ThSbAs (space group P4/nmm) | r²SCAN | atomic volume: 26.8 A^3/atom
TlSr2BiS4 (space group P2/c) | r2SCAN+rVV10 | atomic volume: 27.0 A^3/atom
Sr2OsH6 (space group Fm-3m) | HSE | computed smallest direct gap: 3.76 eV
Ga(H₂PO₂)₃ (space group R3̄) | r²SCAN | highest Γ-point phonon frequency without LO–TO splitting: 2506 1/cm | frequency of the most intense Raman mode in the 700–1400 cm⁻¹ range: 1095 1/cm | absolute Raman efficiency of the dominant line in the 700–1400 cm⁻¹ window: 69.3 10⁻⁹ per cm and steradian | total Raman efficiency S_tot in the 700–1400 cm⁻¹ window without LO lines: 182.5 10⁻⁹ per cm and steradian | integrated intensity of the strongest Raman peak between 700 and 1400 cm⁻¹ relative to the whole spectrum: 10 %
BaSiB₂O₆ (space group R3̄), temperature: 300 | Boltzmann equation in PET-MAD, on a structure that the potential relaxed and DFT didn't | mean lattice thermal conductivity κL at room temperature (BTE, machine learning potential): 5.06 W m-1 K-1 | κL along the highest-κL direction (BTE, MLIP, 300 K): 6.45 W m-1 K-1 | phonon thermal conductivity κph in the direction where it is lowest, from the Boltzmann equation with an ML potential at room temperature: 2.30 W m-1 K-1 | ratio of κL along the most conductive direction to that along the least conductive at room temperature (Boltzmann transport, ML interatomic potential): 2.80 | isotropic average of κl at room temperature in the absence of isotopic disorder (MLFF-based Boltzmann transport calculation): 5.12 W m-1 K-1 | average phonon broadening relative to mode frequency at room temperature from the BTE with a machine-learning force field: 2.2 %
PrCdCo2O6 (space group R32) | r²SCAN | atomic volume: 10.7 A^3/atom
K₂Ti₂O₅ (space group C2/m) | r²SCAN | density: 3.01 g cm⁻³ | E_hull (compound itself excluded from the hull): 0 meV/atom | cohesive energy Ec: 5.72 eV per atom
BiZn₂O₂(PO₄) (space group Pnma) | r²SCAN | density: 6.31 g cm⁻³ | E_hull (compound itself excluded from the hull): 11 meV/atom | cohesive energy Ec: 4.46 eV per atom
K₃BP₂ (space group P2₁/c) | r2SCAN+rVV10 | atomic volume: 29.7 A^3/atom; vs experiment: K3BP2 (C2/c): volume = 29.20 Å³/atom (diffraction)
LuPO4 (space group P6222) | HSE06, on the structure from r2SCAN | optical dielectric constant ε∞ calculated with HSE06: 2.72
Pb₂LuSbO₆ (space group C2/c) | r²SCAN | ΔEf: -2.06 eV per atom
Ba₃Al₂Te₆ (space group C2/c) | r2SCAN+rVV10 | net magnetization: 0.00 μB per atom
delafossite CuRhO₂ | DD-r2SCANH with spin-orbit coupling | DD-r2SCANH minimum direct gap minus fundamental gap: 0.64 eV
Li7NbTe2 (space group P4/nmm) | r²SCAN | maximum local moment m_max: 0.22 μ_B | saturation magnetization: 0.00 T | magnitude of the spin polarisation of the Fermi-level density of states: 0.0 % | min(E_non-FM) − EFM: -13 meV per magnetic atom
SBr₃Cl (space group Pc) | r2SCAN+rVV10 | density: 3.38 g cm⁻³ | cohesive energy Ec: 1.84 eV per atom
Mg₆IrGe₂H₆ (space group P3̄m1) | r²SCAN | net magnetization: 0.00 μB per atom
BaRhSn2Sb (space group I4mm) | r²SCAN | atomic volume: 26.8 A^3/atom
AlVBPO₈ (space group P1) | r²SCAN | net magnetization: 0.00 μB per atom
MgIn₂Se₄ (space group P4̄2m) | r²SCAN | ΔEf: -0.93 eV per atom
Rb₂W₄O₁₃ (space group Cmm2) | r2SCAN, of the electrons alone, at long wavelengths | refractive index: 2.121 | linear birefringence: 0.160
TiTcOsSb (space group P4/nmm) | r2SCAN+rVV10 | net magnetization: 0.00 μB per atom
Zr₃Ru₃As₂Te (space group P6̄2m) | r²SCAN | computed band gap: 0.00 eV
KAuCd₄As₂ (space group R3̄m) | GGA-PBE | ΔEf: -0.28 eV per atom
B2 YZn (space group Pm-3m) | r²SCAN | ΔEf: -0.39 eV per atom; vs experiment: formation enthalpy = -89.79 kJ/mol, or -0.4653 eV/atom (powder, 298 K, zinc vapour pressure by dew point)
Pb₂PoSe (space group R3̄m) | r2SCAN+rVV10 | ΔEf: -0.48 eV per atom
NbMo2Al (space group P42/mmc) | r2SCAN+rVV10, from the Fermi surface | average plasma frequency ωp: 3.00 eV
Ag₂YBiS₄ (space group P3m1) | GGA-PBE | ΔEf: -0.81 eV per atom
Ti2NH (space group R-3m) | r²SCAN | density: 4.91 g cm⁻³ | E_hull (compound itself excluded from the hull): 66 meV/atom | cohesive energy Ec: 5.36 eV per atom | density of states at the Fermi level: 0.35 per eV per atom
LiIr (space group Pm-3m) | r²SCAN | ΔEf: 0.18 eV per atom
half-Heusler LiZnSb | r²SCAN | electronic contribution to the dielectric constant: 12.46 | lowest zone-center optical phonon frequency: 151 1/cm | ω_max(Γ) with LO–TO splitting: 314 1/cm
Cs₂RbSbO₃ (space group P2₁3), temperature: 300 | Boltzmann equation in r2SCAN | average κL (r2SCAN, 300 K): 0.68 W m-1 K-1 | lattice contribution to the thermal conductivity along the least conducting axis at room temperature, calculated by solving the BTE with the r²SCAN functional: 0.68 W m-1 K-1 | highest-to-lowest directional ratio of lattice thermal conductivity κl at room temperature obtained by solving the BTE with r2SCAN force constants: 1.00 | mean phonon Γ/ω at room temperature (r2SCAN BTE): 6.7 % | proportion of κL due to wave-like phonon tunnelling at room temperature (Boltzmann equation, r2SCAN): 28 %
SeS2 (space group R-3m) | rev-vdW-DF2 | ΔEf: 0.21 eV per atom